We ran PBEsol on CuBaAs (space group P-6m2) and found that its mean atomic volume is 24.1 Å^3/atom.
We ran PBEsol on rutile ZnF$_{2}$ (space group P4$_{2}$/mnm) and found that its mean atomic volume is 11.7 Å^3/atom. Experimentally, it has a volume of 11.56 Å³/atom (293 K, diffraction).
We ran PBE on NiCu$_{2}$Al (space group F-43m) and found that its mean atomic volume is 12.2 Å^3/atom.
We ran PBEsol+D3(BJ) on BAl$_{2}$P$_{3}$ (space group P3m1) and found that its mean atomic volume is 17.1 Å^3/atom.
When hcp La (space group P6$_{3}$/mmc) (at 4 GPa) is calculated with PBEsol, the mean atomic volume is 30.1 Å^3/atom. When La (Fm-3m) at ambient pressure is measured, the volume is 37.13 Å³/atom (diffraction).
When NbMo$_{2}$ (space group P-3m1) is calculated with r2SCAN, the mean atomic volume is 16.3 Å^3/atom.
When Be (space group P63/mmc) (at 6 GPa) is calculated with PBEsol, the mean atomic volume is 7.5 Å^3/atom. Measurements on Be (P63/mmc) at ambient pressure find a volume of 8.11 Å³/atom (diffraction).
When TiGeSi (space group Fdd2) is calculated with PET-OMat-S (machine-learned potential), the mean atomic volume is 15.2 Å^3/atom.
We ran PBE on In$_{2}$BP$_{3}$ (space group I-4m2) and found that its mean atomic volume is 20.7 Å^3/atom.
When ScGaAl$_{2}$N$_{4}$ (space group P-42m) is calculated with PW91, the mean atomic volume is 11.9 Å^3/atom.
We ran r2SCAN on NaTaP2 (space group R-3m) and found that its mean atomic volume is 19.2 Å^3/atom.
We ran PBEsol on NaCl-type LaAs and found that its mean atomic volume is 28.5 Å^3/atom. When it is measured, the volume is 28.72 Å³/atom (diffraction).
We ran PBEsol on Pb4Te3S (space group Pm-3m) and found that its mean atomic volume is 31.6 Å^3/atom.
We ran r2SCAN on CaCN2 (space group R-3m) (at 4 GPa) and found that its mean atomic volume is 13.8 Å^3/atom. As measured, CaCN2 (R-3m) at ambient pressure has a volume of 14.54 Å³/atom (diffraction).
We ran r2SCAN on HfTaNb2C4 (space group P4/mmm) and found that its mean atomic volume is 11.5 Å^3/atom.
When rock-salt HfN (space group Fm-3m) (at 5 GPa) is calculated with PET-OMat-S (machine-learned potential), the mean atomic volume is 11.4 Å^3/atom. In experiments on HfN (Fm-3m) at ambient pressure, the volume is 11.53 Å³/atom (diffraction).